Q: What does r2SCAN+rVV10 give for the (0001) surface plane of RhSb₂Y₆ (space group P6̄2m, hexagonal) (terminated by Y₃Sb₂ over Y₃Rh)?
A: The WF is 3.32 eV.

Task: estimate the r2SCAN meta-GGA result for the (101̄0) surface plane of hcp Gd (space group P6₃/mmc, hexagonal) (terminated by Gd over Gd).
Answer: WF 3.21 eV
Experiment gives Gd (P63/mmc) a work function of 3.1 eV.

Q: What does r2SCAN meta-GGA give for the (100) surface plane of half-Heusler PdSbY (terminated by YSb over Pd)?
A: The WF is 3.11 eV.

Q: What does r2SCAN meta-GGA give for the (221) surface plane of Au₂Ba₈Pt (space group C2/m, monoclinic) (terminated by Au over Ba)?
A: The WF is 2.34 eV.